nickel oxide (P63/mmc)
functional: HSE06
formation energy: -1.40 eV per atom
experimental value: NiO (Fm-3m): formation enthalpy -239.7 kJ/mol (298 K, Kubaschewski thermochemical tables)

KBaGaTe5 (I4/mcm)
functional: r2SCAN+rVV10
formation energy: -0.94 eV per atom

Cd2O3Rb2 (P21/c)
functional: r²SCAN
formation energy: -1.26 eV per atom

B2 YZn (Pm-3m)
functional: r²SCAN
formation energy: -0.39 eV per atom
experimental value: formation enthalpy -89.7 kJ/mol (give or take 0.023, extrapolated from higher temperatures, at 298 K, from the vapour pressure of zinc)

Lu2Ni3Si5 (Ibam)
functional: r²SCAN
formation energy: -0.77 eV per atom

cubic perovskite strontium cobaltite
functional: r²SCAN
formation energy: -1.94 eV per atom

BiCaCu (P63/mmc)
functional: r²SCAN
formation energy: -0.57 eV per atom

LiNi3O6 (R3)
functional: r2SCAN+U
formation energy: -1.00 eV per atom

Al4CoFe4W (P4/nmm)
functional: r²SCAN
formation energy: -0.22 eV per atom

Ti3Fe3N (Fd-3m)
functional: PBEsol
formation energy: -0.80 eV per atom

lithium orthosilicate (P-43n)
functional: PBE0
formation energy: -2.39 eV per atom
experimental value: Li4SiO4 (P21/m): formation enthalpy -556.9 kcal/mol, or -2.683 eV/atom (298 K)

BaGeK2S4 (Cmc21)
functional: PBE
formation energy: -1.23 eV per atom

Al8La3Sr (R3m)
functional: r²SCAN
formation energy: -0.47 eV per atom

BeRuTi (Pnma), NSP calculation
functional: r²SCAN
formation energy: -0.37 eV per atom

InSr2Tl (Fm-3m)
functional: r²SCAN
formation energy: -0.54 eV per atom

As3Mn2SbSr2 (Pmn21)
functional: r2SCAN+rVV10
formation energy: -0.92 eV per atom

AlO2Tl (Fd-3m)
functional: r²SCAN
formation energy: -2.27 eV per atom

LiNiO4Pt (Imma)
functional: r2SCAN+U
formation energy: -1.23 eV per atom

GaMnV2 (F-43m)
functional: PBE
formation energy: -0.11 eV per atom

Li7Cu2Cl11 (P-1)
functional: r²SCAN
formation energy: -1.63 eV per atom

Re4B (P63/mmc), no spin
functional: r²SCAN
formation energy: 0.06 eV per atom

Pd4S (P-421c)
functional: r²SCAN
formation energy: -0.22 eV per atom
experimental value: formation enthalpy -67 kJ/mol (298 K)

BH6Na (Fdd2)
functional: HSE06
formation energy: -0.23 eV per atom

Al3CrFe4O12 (R3)
functional: r2SCAN+U
formation energy: -2.39 eV per atom

Ba2F2O2Pd (I4/mmm)
functional: PBE
formation energy: -2.52 eV per atom

AlGaY (P-6m2)
functional: PBE
formation energy: -0.59 eV per atom

LiZn3 (Pm-3m)
functional: r²SCAN
formation energy: -0.12 eV per atom

copper disulfide (P42/mnm)
functional: r²SCAN
formation energy: -0.11 eV per atom

Ac2GeMnO6 (Fm-3m)
functional: r2SCAN+U
formation energy: -2.96 eV per atom

Cu12Li5Ni3 (R3m)
functional: r²SCAN
formation energy: 0.03 eV per atom

CaGe4Mn3O12 (Im-3)
functional: r²SCAN
formation energy: -1.97 eV per atom

magnesium iodate (P-3)
functional: HSE06+D3
formation energy: -0.79 eV per atom